First-principles data

## FeSb2 in Pnnm
SevenNet-l3i5 (machine-learned potential) results
average volume per atom: 20.2 A^3/atom
experiment: volume 20.32 Å³/atom (diffraction)

## InAl5N3As3 in P3m1
rSCAN results
electronic density of states near the Fermi level (within about 0.4 eV): 0.169 states/eV per atom

## rock-salt InSb in Fm-3m
PBE results
electronic density of states near the Fermi level (within about 0.2 eV): 0.673 states/eV per atom
G_Hill: 13.66 GPa
Young's modulus E in the Hill approximation: 37.38 GPa
C11: 102.4 GPa
C12: 19.62 GPa
C44: 5.02 GPa
experiment: InSb (zincblende, F-43m): shear modulus 24.2 GPa (isotropic polycrystal average), Young's modulus 61.9 GPa (isotropic polycrystal average)

## Hg6S3Se2Te in Cm
PBE+SOC results
remark: doubtful: it includes the strain energy of another functional's geometry
E_f: -0.28 eV atom⁻¹